We ran GAM on a neutral vacancy on the silver sublattice (site 1 of 3) in SrAg₆Zn₆ (C2/m) (26-atom cell, from the pure elements) (remark: doubtful: it includes the strain energy of another functional's geometry) and found that its formation energy is 1.04 eV.
When KInAu₂I₄ (I222) is calculated with HSE06, the lattice parameter along the a axis is 8.530 Å, the unit-cell parameter b is 8.654 Å, the c lattice constant is 8.968 Å, the crystal density is 5.295 g/cm³, the average nearest-neighbour interatomic distance is 2.827 Å and the avg. distance from In to its 14 NNs is 4.121 Å.
When nickel incorporated on the iron sublattice in W₂FeB₂ (P4/mbm) (1 in 6) is calculated with r2SCAN+rVV10, the density of states within about 0.4 eV of the Fermi energy is 0.402 states/eV per atom, the degree of spin polarisation around EF is -4.93 %, the net spin magnetic moment per cell is 10.55 Bohr magnetons and the max. atomic spin moment ms is 2.074 Bohr magnetons.
We ran r2SCAN on TiMo₂AlC₂ (P6₃/mmc) and found that its lattice parameter along the a axis is 2.988 Å and its c lattice constant is 18.74 Å. In the lab, TiMo2AlC2 (P63/mmc) shows a = 2.997, c = 18.661 Å (powder XRD).
When a neutral vacancy on the gold sublattice in RbKAuP (Amm2) (32-atom cell) is calculated with r2SCAN (remark: doubtful: the moment doesn't fit the electron count, so bands are partly filled on this k-mesh), the computed maximum gap around the Fermi energy is 0.931 eV and the computed energy of the lowest unoccupied state relative to the highest occupied state is 0.000 eV.
We ran PBEsol on Li substituting for Pd (5-fold site) in LaPd2SbP (Cmme) (1 in 12) and found that its density of states within about 0.4 eV of the Fermi energy is 0.413 states/eV per atom.
We ran r2SCAN+D3(BJ) on a sheet of Ga4SeS3 (C2/m) (2 layers) and found that its CBM depth below vacuum is 3.61 eV.
We ran PBEsol on the (100) surface of Ni₃Cu (Imm2) (4.9 Å film) and found that its density of states within about 0.2 eV of the Fermi energy is 1.702 states/eV per atom, its degree of spin polarisation around EF is -75.78 % and its max. atomic spin moment ms is 0.692 Bohr magnetons.
When a neutral vacancy on the germanium sublattice (site 4 of 9) in Sn₃Ge₉Si₂ (P1) (28-atom cell, from the pure elements) is calculated with LDA (remark: doubtful: it includes the strain energy of another functional's geometry), the formation energy is 2.09 eV.
We ran HSE06 on Hf₂Ta₃Sb₄ (Cm) and found that its density of states within about 0.4 eV of the Fermi energy is 0.451 states/eV per atom.
When LaGa₂Ge₂ (P3̄m1) is calculated with LDA, the density of states within about 0.2 eV of the Fermi energy is 0.361 states/eV per atom.
We ran PBEsol on gallium incorporated on the silicon sublattice in Sc₇Si₂Te₂ (Imm2) (1 in 6) and found that its substitutional energy is 0.53 eV.
We ran vdW-DF-cx on sulfur incorporated on the chlorine sublattice (2-fold site) in ICl (Cm) (1 in 16) and found that its computed maximum gap around the Fermi energy is 1.511 eV and its computed energy of the lowest unoccupied state relative to the highest occupied state is 0.306 eV.
We ran r2SCAN on the (100) surface of Zn5S4Te (I-4) (4.3 Å film) and found that its E_surf is 0.76 J m-2.
We ran r2SCAN on the (100) surface of Pd₅Ag₄ (I4/mmm) (4.2 Å film) and found that its density of states within about 0.2 eV of the Fermi energy is 1.153 states/eV per atom.
When a neutral vacancy on the magnesium sublattice in Sr₅MgZn₂ (Fmmm) (32-atom cell) is calculated with HSE06, the density of states within about 0.4 eV of the Fermi energy is 0.933 states/eV per atom.
When lithium incorporated on the silicon sublattice in Ir₃Si (I4/mcm) (1 in 8) is calculated with HSE03, the density of states within about 0.4 eV of the Fermi energy is 0.483 states/eV per atom.
When a neutral vacancy on the aluminum sublattice (next to 3 P and 1 Sb) in Al₄PAsSb₂ (P3m1) (32-atom cell) is calculated with PBEsol0 (remark: doubtful), the net spin magnetic moment per cell is 0.500 Bohr magnetons and the max. atomic spin moment ms is 0.147 Bohr magnetons.
When Cu4Cd2Si2TeSe7 (Cm) is calculated with PBEsol, the E_f is -0.24 eV per atom.
When the (010) surface of Y2FeNiGe4 (Amm2) (6.1 Å film) is calculated with HSE06, the computed energy band gap is 0.00 eV.
When the (112̄0) surface of MgPbS₂ (R3̄m) (5.8 Å film) is calculated with LDA, the ionization energy is 4.48 eV.
We ran evGW0@r2SCAN on Hg substituting for Tl in CsTlTe (P3m1) (1 in 9) (remark: doubtful) and found that its computed maximum gap around the Fermi energy is 1.122 eV.
We ran rSCAN on the neutral arsenic self-interstitial in ScAs (P6₃/mmc) (32-atom cell, Sc-rich) (remark: doubtful: it includes the strain energy of another functional's geometry) and found that its formation energy is 5.34 eV.
When tungsten incorporated on the niobium sublattice in Ta₂NbCN₂ (P3m1) (1 in 4) is calculated with r2SCAN+SOC, the density of states within about 0.4 eV of the Fermi energy is 0.362 states/eV per atom.
When the (11-20) surface of Ba2IrNiZn6 (R-3m) (9.9 Å film) is calculated with PBEsol, the E_surf is 0.99 J m-2.
We ran HSE06 on a neutral vacancy on the sulfur sublattice in SnS (P2₁/m) (32-atom cell, Sn-rich) (remark: doubtful: it includes the strain energy of another functional's geometry) and found that its formation energy is 1.21 eV.
When AgHg₂GaSeS₃ (Cm) is calculated with r2SCAN, the modulus of rigidity (Hill average) is 16.35 GPa, the Hill Young's modulus EH is 44.85 GPa, the energy relative to the composition-weighted average of AgHg₂GaSe₄ and AgHg₂GaS₄ in their I4̄2m forms is 2.552 meV atom⁻¹, the Poisson's ratio (Hill) is 0.371, the polycrystalline longitudinal elastic wave velocity vl is 3.542 km s⁻¹ and the transverse sound velocity vt of the polycrystalline aggregate is 1.602 km s⁻¹.
When the (110) surface of Pt₃CuAl₂ (P4/mmm) (4.0 Å film) is calculated with PBEsol, the electron work function is 4.94 eV.
When Mo substituting for Sb in Hf4C2SbTe (P-6m2) (1 in 4) is calculated with r2SCAN, the lattice parameter along the a axis is 3.435 Å, the c lattice constant is 13.59 Å, the ⟨d⟩ from the doped site to its 6 NNs is 2.797 Å and the relative change in volume per atom is -0.477 %.
When the (010) surface of Rb₄Au₂O (C2/m) (8.7 Å film) is calculated with r2SCAN+D3(BJ), the E_surf is 0.33 J m-2.
When a neutral vacancy on the tin sublattice in La₂FeSnO₆ (R3̄) (40-atom cell) is calculated with r2SCAN (remark: not the ground state), the net spin magnetic moment per cell is 20 Bohr magnetons and the max. atomic spin moment ms is 4.095 Bohr magnetons.
When the (100) surface of Cs2IrCl4Br2 (I4/mmm) (14.8 Å film) is calculated with CHGNet 0.3.0 (machine-learned potential), the E_surf is 0.07 J m-2.